Simulation summary

CoMgNaH<sub>6</sub> (space group F-43m) | r2SCAN | atomic volume: 7.8 Å3/atom
CdCaBaAs<sub>2</sub> (space group Cmc2<sub>1</sub>) | r²SCAN+rVV10 | atomic volume: 28.0 Å3/atom
RhGaPdO<sub>6</sub> (space group P4<sub>2</sub>nm) | r2SCAN | atomic volume: 10.3 Å3/atom
AlMoV<sub>2</sub> (space group P4/mmm) | r2SCAN | atomic volume: 14.5 Å3/atom
RhMgKF<sub>6</sub> (space group Imma) | r2SCAN | atomic volume: 14.9 Å3/atom
Nb<sub>8</sub>C<sub>2</sub>N (space group C2/m) | r2SCAN | atomic volume: 14.9 Å3/atom
Al<sub>7</sub>Cu<sub>2</sub>Y<sub>2</sub>Eu (space group R-3m) | r2SCAN | atomic volume: 18.7 Å3/atom
LaCuAu3 (space group Cmcm) | r2SCAN | atomic volume: 21.0 Å3/atom
Mg<sub>3</sub>K<sub>2</sub>CsH<sub>9</sub> (space group R-3m) | r2SCAN | atomic volume: 15.1 Å3/atom
Tb2OSeF2 (space group P63/m) | r2SCAN | atomic volume: 16.1 Å3/atom
SnRh<sub>3</sub>La<sub>3</sub> (space group Cmcm) | r2SCAN | atomic volume: 23.6 Å3/atom
ordered Ba<sub>0.5</sub>Ca<sub>0.5</sub>IrN (space group P-4m2) | r2SCAN | atomic volume: 18.5 Å3/atom
MnNi4Ga3 (space group R-3m) | r2SCAN | atomic volume: 12.0 Å3/atom
C<sub>4</sub>N<sub>4</sub>S<sub>3</sub> (space group Pbcn) | r²SCAN+rVV10 | atomic volume: 15.4 Å3/atom; vs measured: volume 16.31 Å³/atom (293 K, diffraction)
GaNb<sub>5</sub>Si<sub>2</sub> (space group I4/mcm) | r2SCAN | atomic volume: 16.3 Å3/atom
Pu<sub>3</sub>Li<sub>4</sub>SbS<sub>8</sub> (space group R-3m) | r2SCAN | atomic volume: 21.3 Å3/atom
La2Au4GaAl3 (space group P-4m2) | r2SCAN | atomic volume: 20.8 Å3/atom
PtNiS<sub>4</sub> (space group P2/m) | r²SCAN+rVV10 | atomic volume: 18.6 Å3/atom
beta-PbAlO<sub>4</sub>B | r2SCAN | atomic volume: 11.8 Å3/atom; vs measured: volume 11.74 Å³/atom (diffraction)
η-Mn<sub>3</sub>Mo<sub>3</sub>C | r2SCAN | atomic volume: 12.9 Å3/atom
InAu<sub>6</sub>Mg<sub>5</sub> (space group Immm) | r2SCAN | atomic volume: 17.9 Å3/atom
Ba5Cr3O12F (space group P63) | r²SCAN+U | atomic volume: 17.6 Å3/atom
PdCaSrSi<sub>3</sub> (space group Fmmm) | r2SCAN | atomic volume: 22.0 Å3/atom
Sc<sub>6</sub>PTe<sub>3</sub>S<sub>2</sub> (space group C2/m) | r2SCAN | atomic volume: 21.5 Å3/atom
Np<sub>3</sub>CeNa<sub>4</sub>S<sub>8</sub> (space group R-3m) | r2SCAN | atomic volume: 24.3 Å3/atom
Cu<sub>3</sub>BaGe<sub>2</sub> (space group C2/m) | r2SCAN | atomic volume: 19.0 Å3/atom
Pd<sub>12</sub>MnCr<sub>3</sub> (space group P4/mmm) | r2SCAN | atomic volume: 14.8 Å3/atom
V5RhIr4 (space group P4/mmm) | r2SCAN | atomic volume: 13.7 Å3/atom
IrNiSrB<sub>2</sub> (space group I-4m2) | r2SCAN | atomic volume: 14.9 Å3/atom
Sr2CaYS4 (space group P2/m) | r2SCAN | atomic volume: 24.4 Å3/atom
ScO<sub>6</sub>P (space group P2<sub>1</sub>/c) | r2SCAN | atomic volume: 16.9 Å3/atom
Ti<sub>7</sub>LiCs<sub>3</sub>O<sub>16</sub> (space group P1) | r2SCAN | atomic volume: 14.3 Å3/atom